* C5H5N3O in P-1, No. 2: rVV10 volume 9.3 Å³/atom [experimental value: volume 9.55 Å³/atom (10 K, diffraction)]
* ordered SnW0.5Mo0.5S4 in P3m1, No. 156, -1.5% uniaxial strain along [1-100]: rev-vdW-DF2 (remark: doubtful: the cells may differ in a second way, such as a distortion that only some of them made, so their differences needn't come from the stated change) volume 19.9 Å³/atom
* cubic BaTiO3 in Pm-3m, -2.4% biaxial strain in the (001) plane: PET-MAD-S 1.6 (machine-learned potential) volume 12.3 Å³/atom [experimental value: unstrained BaTiO3 (Pm-3m): volume 12.87 Å³/atom (diffraction)]
* HfVF6 in Fm-3m, No. 225: r²SCAN volume 16.6 Å³/atom [experimental value: volume 16.25 Å³/atom (diffraction)]
* bismuth(III) selenide in P-3m1, No. 164: r2SCAN+D3(BJ) volume 29.5 Å³/atom [experimental value: Bi2Se3 (R-3m): volume 28.38 Å³/atom (diffraction)]
* C3H6N10O3 in P1, No. 1, at 2 GPa: r2SCAN+D3(BJ) volume 8.5 Å³/atom [experimental value: C3H6N10O3 (P1) at ambient pressure: volume 9.53 Å³/atom (296 K, diffraction)]
* Ga5As2Sb3 in R3m, +0.75% biaxial strain in the (0001) plane: r²SCAN volume 26.7 Å³/atom
* La3Cu in Pnma, No. 62: PET-MAD-S 1.6 (machine-learned potential) volume 30.2 Å³/atom
* ordered Mg0.2Hg0.8S0.8Se0.2 in Imm2, No. 44: r²SCAN volume 26.0 Å³/atom
* RuCu5Al in R3m, No. 160: r²SCAN volume 12.3 Å³/atom
* TiPt2CoGe2 in P-6m2, No. 187, at 3 GPa: r²SCAN (remark: doubtful) volume 14.5 Å³/atom
* Ta3Cr2Mo4 in P-3m1, No. 164, +0.75% uniaxial strain along [1-100]: GGA-PBEsol volume 15.2 Å³/atom
* Mg2Au2Ga in Immm, No. 71, +2% biaxial strain in the (010) plane: PET-MAD-S 1.6 (machine-learned potential) volume 19.2 Å³/atom
* La2YBiTe2 in Imm2, -2.4% uniaxial strain along [001]: GGA-PBEsol volume 31.8 Å³/atom
* cinnabar-type mercury(II) oxide, -1% uniaxial strain along [11-20]: rev-vdW-DF2 volume 16.6 Å³/atom [experimental value: unstrained HgO (Imm2): volume 16.13 Å³/atom (diffraction)]
* Ag2CoSnS4 in I-4, No. 82, -1% biaxial strain in the (001) plane: HSE volume 22.9 Å³/atom